formula	symmetry	system	method	remark	result	experiment
Mn4Ta2O9	P-3c1	-	derived from displacements and Berry phases for the dielectric response (r²SCAN+U)	-	lowest polar vibration 62 cm⁻¹	-
Tl$_2$Re$_3$S$_6$	C2/c	gap: own, wavelength: 2000, pitch: 900, height: 1000	Meep, on r²SCAN+rVV10	-	efficiency of a flat lens's zone at 2000 nm 85.5 %	-
HfAg3	P4/nmm	-	DFT-r2SCAN	-	magnetic moment 0.00 μB per atom	-
Cu$_2$Al$_2$SeS$_3$	C2	-	derived from AMSET without the carriers' screening of phonons (r²SCAN's bands fitted to HSE06's, with spin-orbit coupling), and from the phonons' Boltzmann equation (r²SCAN)	-	peak figure of merit with holes at 600 K for the lattice scaled from 300 K 0.225	-
ZnF$_2$	P4$_2$/mnm	temperature: 300, grain: 20	Boltzmann equation in PET-MAD, on a structure that the potential relaxed and DFT didn't	-	share of the lattice thermal conductivity that is tunnelling between modes at 300 K by the Boltzmann equation in a learned potential 5.53 %; share of the heat-carrying phonons' scattering that is by four-phonon collisions at 300 K by the Boltzmann equation in a learned potential 12.4 %; free path beyond which half of the heat is carried at 300 K by the Boltzmann equation in a learned potential 10.4 nm; lattice thermal conductivity along a at 300 K by the Boltzmann equation in a learned potential 6.54 W/(m K); lattice thermal conductivity along b at 300 K by the Boltzmann equation in a learned potential 6.54 W/(m K); lattice thermal conductivity along c at 300 K by the Boltzmann equation in a learned potential 8.71 W/(m K)	-
AlTi4N3	P63/mmc	-	DFT-r2SCAN	-	volume 11.2 Å³ per atom	volume = 11.33 Å³/atom (diffraction)
Ag$_2$Al$_2$TeSe$_3$	C2	-	HSE06, with r²SCAN's spin-orbit correction	-	calculated band gap in the photodiode 2.10 eV	-
Ag2HgGeTe4	I-4	-	Boltzmann equation in r²SCAN	without scattering by electrons	ratio of the best direction's lattice thermal conductivity to the worst's at 300 K by the Boltzmann equation in r2SCAN 1.18; lattice thermal conductivity in its worst direction at 300 K by the Boltzmann equation in r2SCAN 0.51 W/(m K); mean lattice thermal conductivity in r2SCAN at 300 K 0.573 W/(m K)	-
CaMn$_2$Ge$_2$	I4/mmm	-	time-dependent r²SCAN	-	main peak of electron energy loss by TDDFT 15.6 eV	-
Ba4PdO6	R-3c	-	Boltzmann equation in r²SCAN	-	share of the lattice thermal conductivity that is tunnelling between modes at 300 K by the Boltzmann equation in r2SCAN 10.81 %; ratio of the lattice thermal conductivity in r2SCAN at 300 K in the best direction to that in the worst 1.22; lattice thermal conductivity in r2SCAN at 300 K in the worst direction 2.65 W/(m K); mean width of the phonons, as a share of their frequency, in r2SCAN at 300 K 2.3 %; mean lattice thermal conductivity at 300 K by the Boltzmann equation in r2SCAN 2.85 W/(m K)	-
Cu2Zn3Sb4O16	P1	-	perturbation theory (r²SCAN+U)	-	electronic permittivity, as AMSET was given it 5.6	-
Sc$_3$SbTe$_2$	P$\bar{3}$m1	-	DFT-r2SCAN	-	phonon-limited resistivity at 300 K 42.3 μΩ cm	-
Sm2Pd2In	P4/mbm	-	phonons alone in r²SCAN, at 300 K	-	mean free path of electrons at 300 K in r2SCAN 5.0 nm	-
SrB$_6$	Pm$\bar{3}$m	-	DFT-r2SCAN	-	formation energy -0.53 eV per atom	formation enthalpy = -0.312 eV/atom (298 K)
Nb$_2$AlB$_6$	P6/mmm	-	r²SCAN+rVV10	-	magnetic moment 0.00 μB per atom	-
Mg$_4$P$_6$N$_{12}$S	I$\bar{4}$3m	-	HSE06 with spin-orbit coupling, on the junction's k-mesh	-	calculated band gap of the junction's crystal, with spin-orbit coupling 6.35 eV	-
sarcopside Fe$_3$(PO$_4$)$_2$	P2$_1$/c	-	r²SCAN+U	-	shear modulus 43 GPa; Young's modulus 113 GPa	-
CuGaTeSe	Pmm2	-	DFT-r2SCAN	-	shear modulus 29 GPa; Young's modulus 75 GPa	-
Zn$_4$Se$_3$S	R3m	-	Boltzmann equation in r²SCAN	-	share of the lattice thermal conductivity that is tunnelling between modes at 300 K by the Boltzmann equation in r2SCAN 2.00 %; ratio of the best direction's lattice thermal conductivity to the worst's at 300 K by the Boltzmann equation in r2SCAN 1.11; lattice thermal conductivity in its worst direction at 300 K by the Boltzmann equation in r2SCAN 14.27 W/(m K); mean width of the phonons, as a share of their frequency, at 300 K by the Boltzmann equation in r2SCAN 1.40 %; mean lattice thermal conductivity at 300 K by the Boltzmann equation in r2SCAN 15.35 W/(m K); mean lattice thermal conductivity in r2SCAN at 300 K in grains of 20 nm 3.2 W/(m K)	-
Ni19Ge12	C2	-	r²SCAN, quasi-harmonic to first order	-	mean linear thermal expansion at 300 K by r2SCAN 12.44 10⁻⁶/K; mean linear thermal expansion from 300 to 1000 K by r2SCAN 13.1 10⁻⁶/K; mean Grüneisen parameter at 300 K by r2SCAN 1.98; thermal pressure coefficient at 300 K by r2SCAN 6.28 MPa/K	-
YCo	Pm-3m	-	DFT-r2SCAN	-	density 6.30 g/cm³; energy above competing phases 26 meV/atom; cohesive energy 4.51 eV/atom; states at Fermi level 0.42 per eV per atom	-
Sr5NbN5	Pbcm	-	DFT-r2SCAN	-	bulk modulus 78 GPa	-
La3AlSe6	Cmc21	-	r²SCANh	-	formation energy -2.09 eV per atom	-
Hf$_3$ZrC$_2$	R$\bar{3}$m	-	DFT-r2SCAN	-	bulk modulus 137 GPa	-
Nb3W5	Im-3m	-	DFT-r2SCAN	-	density 15.04 g/cm³; energy above competing phases 13 meV/atom; cohesive energy 7.44 eV/atom; states at Fermi level 0.44 per eV per atom	-
CuNiV$_4$O$_{12}$	P$\bar{1}$	-	HSE06, on the structure from r²SCAN+U	-	electronic permittivity 5.02	-
Zr5Cd3	P4/mmm	(104) surface	DFT-r2SCAN	-	work function 4.17 eV	-
Li$_4$NiAl$_4$Si$_4$	P$\bar{4}$3m	-	time-dependent r²SCAN	-	main peak of electron energy loss by TDDFT 15.4 eV	-
Ga2SiS	I-42d	-	DFT-HSE06	-	calculated least direct gap 2.26 eV	-
AgIn5Se8	P-42m	-	HISS	-	calculated band gap by HISS 1.52 eV; calculated excess of the least direct gap over the band gap by HISS 0.09 eV	band gap = 1.1 eV (polycrystal, UV-vis absorption edge)
HgGeS	P2$_1$/m	-	DEVSIM, from AMSET on HSE06's bands	with a gap too narrow to bar tunnelling	on-current of the n-type transistor 1020 μA/μm	-
YNb$_2$Al$_4$	I4/mmm	-	DFT-r2SCAN	-	bulk modulus 120 GPa	-